We ran GW (G0W0 from PBE) on Ba2ZrTiO6 (space group Fm-3m, no. 225) and found that its calculated band gap is 3.80 eV. Measurements on Ba2ZrTiO6 (alloy, Pm-3m) find a band gap of 3.3 eV (diffuse reflectance).
When LaScAl2O6 (space group R32, no. 155) is calculated with PBEsol, the formation energy is -3.33 eV per atom.
When WSnSe4 (space group P-6m2, no. 187) is calculated with rev-vdW-DF2 (remark: without LO-TO splitting), the highest zone-center phonon frequency is 272 cm⁻¹.
When CoIrSi2 (space group P21, no. 4) is calculated with MACE-MPA-0 (machine-learned potential), the volume is 12.1 Å³ per atom.